compound  space group  system  functional  remark  calculated band gap [eV]  measured
A15 AlMo3  -  biaxial ε∥ = +2.25%, (111) plane  DFT-HSE06  -  0.0  unstrained AlMo3 (A15, Pm-3n): band gap = 0 eV (a metal, no gap)
TiY4N5  I4/m  -  BEEF-vdW  -  0.0  -
SrBa3Ge2O6  P-3m1  biaxial ε∥ = +1%, (10-10) plane  B1WC  -  3.1  -
Rh2Ta  Cmmm  -  v2-sregTM  -  0.0  -
Fe3Mn  P63/mmc  -  DFT-r2SCAN  -  0.0  -
C4H5NO4S  P-1  biaxial ε∥ = +2%, (100) plane  GW (G0W0 from r2SCAN)  -  6.6  -
InNbO4  P2/c  -  DD-RSH-CAM  -  5.8  -
C28H16S2  P21/c  at 4.5 GPa  HSE06+D3(BJ)  -  2.1  -
BiS2  C2/m  -  DFT (LDA)  -  1.0  BiS2 (monoclinic high-pressure phase, C2/m): band gap = 1.1 eV (powder, UV-Vis-NIR spectroscopy)
BiSF  P63mc  -  HSE06+D3(BJ)  -  2.4  -
GeSe  P63mc  -  r2SCAN+rVV10  -  0.8  GeSe (Pnma): band gap = 1.08 eV (powder, optical reflectance)
Bi3AsTe6  R3m  -  PBEsol0  -  1.1  -
VNO2F6  Cmmm  -  DD-r2SCANH  -  7.8  -
ZnBa3O4  Amm2  -  rSCAN  -  1.8  -
C5H9Br4Hg2NO2  P1  -  rVV10  doubtful: the cell isn't fully relaxed  2.3  -
Cd5SeTe4  I-4  +6.75% [110]/[001] shear strain  PBE0@PBE  -  1.7  unstrained Cd5SeTe4 (alloy, F-43m): band gap = 1.43 eV (photoluminescence)